Calculated properties

## YScAl2N4 in P4mm
PET-OMat-S (machine-learned potential) results
volume: 11.2 Å³/atom

## ScAlN2 in P3m1, +2.4% equibiaxial strain in (0001)
PBEsol results
volume: 12.2 Å³/atom

## Sc2GaN3 in P-3m1
HSE06 results
calculated energy band gap: 1.88 eV

## Hf2CO in R3m, lattice parameters set to Hf2CN values
r2SCAN+D3(BJ)-ATM results
mean density of states in a window of roughly ±0.2 eV centred on E_F: 0.310 states/eV per atom

## AuCu3-type ScIn3
PBEsol results
compression modulus: 66 GPa

## LaCuS2 in R-3m
SevenNet-l3i5 (machine-learned potential) results
volume: 29.6 Å³/atom
measured: LaCuS2 (P21/c): volume = 20.86 Å³/atom (diffraction)

## rock-salt BaS in Fm-3m
rSCAN results
calculated energy band gap: 2.49 eV
measured: band gap = 4.0 eV

## ZnSe
PBE+D3(BJ) results
volume: 22.9 Å³/atom
measured: volume = 22.76 Å³/atom (diffraction)